First-principles data

Q: What does GGA-PBEsol give for rock-salt calcium monosulfide in #225 (under uniaxial strain of +2% in the [001] direction, other dimensions fixed) (remark: doubtful: it includes the strain energy of another functional's geometry)?
A: The energy relative to the unstrained cell is 10.22 meV/atom.

Task: estimate the GGA-PBE result for cubic scandium(III) nitride (-2% isotropic strain within the (001) plane).
Answer: lowest optical phonon at the zone centre (negative if imaginary) 237.2 cm⁻¹

Q: What does SevenNet-0 (machine-learned potential) give for Co₃GeSi₂Ti₃ in #189?
A: The volume is 13 Å³/atom.

Task: estimate the GGA-PBE result for AlGaN₃Sc in #44.
Answer: mean electron mass 0.51 m_e

Q: What does GGA-PBE give for 6H-SiC in P63mc (started as P63mc (form 2)) (remark: doubtful: it includes the strain energy of another functional's geometry)?
A: The energy relative to the R3m structure is -0.43 meV/atom.

Q: What does PET-OMat-S (machine-learned potential) give for lithium cobalt dioxide in #123?
A: The volume is 9 Å³/atom.
In the lab, LiCoO2 (R-3m) shows a volume of 8.06 Å³/atom (diffraction).

Task: estimate the GGA-PBEsol result for ordered Sn₀.₃Si₀.₇ in #160 (-1% isotropic strain within the (0001) plane).
Answer: density of states within about 0.2 eV of the Fermi level 0.084 states/eV per atom, energy relative to the unstrained cell 2.360 meV/atom and mean in-plane stress, positive in tension -1.567 GPa

Q: What does BLYP give for cubic perovskite PbSnO3 in Pm-3m?
A: The mean electron mass is 0.23 m_e.

Q: What does PBE+D3(BJ) give for platinum disulphide in #164 (remark: without LO-TO splitting)?
A: The top optical phonon is 332 cm-1.
In the lab, PtS2 (P-3m1) shows a highest zone-centre phonon of 343 cm⁻¹ (film, Raman).

Task: estimate the GGA-PBEsol result for Ge₂N₄Si in #9 (-1.5% isotropic strain within the (010) plane).
Answer: lattice constant a 6.652 Å, lattice constant b 9.578 Å, lattice constant c 5.719 Å, density 5.129 g/cm³, mean distance to the nearest neighbour 1.777 Å and shortest distance from Si to its first shell of neighbours 1.740 Å

Q: What does r2SCAN+D3(BJ) give for CdO₄Sn₃ in #99?
A: The mean electron mass is 0.93 m_e.

Task: estimate the GGA-PBEsol result for GeO₈Si₂Zr in #12 (remark: without LO-TO splitting).
Answer: top optical phonon 849 cm-1

Task: estimate the GGA-PBEsol result for Ba₂O₆SnZr in #225 (P = 6 GPa).
Answer: volume 14 Å³/atom

Q: What does PET-OMAD-S (machine-learned potential) give for zinc-blende mercury(II) selenide in #216 (+4.5% isotropic strain within the (001) plane)?
A: The volume is 29 Å³/atom.
Experiment gives unstrained HgSe (F-43m) a volume of 28.07 Å³/atom (diffraction).

Q: What does PBE+D3(BJ)+U give for 6H-zinc monosulfide in #186 (-4.5% biaxial strain in (0001), no Poisson relaxation)?
A: The calculated band gap is 2.6 eV.
Measurements on unstrained ZnS (6H, P63mc) find a band gap of 3.84 eV.

Task: estimate the GGA-PBEsol result for Pb2Ge5Si5 in P3m1 (-1.6% biaxial strain in the (0001) plane).
Answer: calculated band gap 0.0 eV